DFT results

Crystal, Symmetry, Case, measured, Method, Remark, Result
GaBP2, P3m1, -, -, PBEsol, without LO-TO splitting, highest Γ-point phonon frequency 707 cm^-1
cubic gallium(III) phosphide, -, -1.2% (001) biaxial strain, "unstrained GaP (F-43m): Poisson's ratio = 0.31 (single crystal), longitudinal speed of sound = 6.32 km/s (298 K), transverse speed of sound = 3.75 km/s; unstrained GaP (cubic, F-43m): Debye temperature = 445 K (300 K)", PBEsol, -, Poisson's ratio (Hill) 0.253; vL (polycrystal) 6.192 km/s; transverse sound velocity vt of the polycrystalline aggregate 3.560 km/s; Debye temperature ΘD from the average sound velocity 434.9 K
rhombohedral aluminium carbide, -, external pressure of 15 GPa, -, PBEsol, -, average electron effective mass 0.34 m_0
MgGeO2, R-3m, -, -, PBEsol, -, bulk modulus 136 GPa
body-centered cubic metallic lithium, -, -, "bulk modulus = 11.1 GPa (polycrystal, 295 K, ultrasonic pulse-echo)", PBE, -, bulk modulus 14 GPa
SnSi3, P-4m2, +1.5% biaxial strain in the (001) plane, -, r²SCAN, -, V/N 23.8 Å^3/atom
Na2O (disodium oxide), Fm-3m, -, -, PBE, -, polycrystalline shear modulus in the Voigt-Reuss-Hill approximation 30.37 GPa; E_VRH 74.49 GPa; stiffness matrix element C11 102.6 GPa; stiffness matrix element C12 16.78 GPa; stiffness matrix element C44 24.03 GPa; ω_max(Γ) of the simulation cell 343.5 cm^-1
rocksalt magnesium selenide, -, -, "formation enthalpy = -272 kJ/mol (NaCl type (B1), 298 K)", MACE-MPA-0 (machine-learned potential), -, ΔEf -1.25 eV atom⁻¹
HfZrC, R3m, -, -, LDA, -, V/N 15.9 Å^3/atom
TiVC2, P4/mmm, -, -, r²SCAN, -, V/N 9.5 Å^3/atom
B2 ruthenium monoaluminide, -, -, "Poisson's ratio = 0.28 (polycrystal, experimental column of Table 8)", PBE, -, stiffness matrix element C44 126.8 GPa; Poisson's ratio (Hill) 0.276; vL (polycrystal) 6.656 km/s; transverse sound velocity vt of the polycrystalline aggregate 3.702 km/s; Debye temperature ΘD from the average sound velocity 514.9 K
Zr2Fe, I4/mcm, -, -, PET-OMAD-S (machine-learned potential), without LO-TO splitting, highest Γ-point phonon frequency 203 cm^-1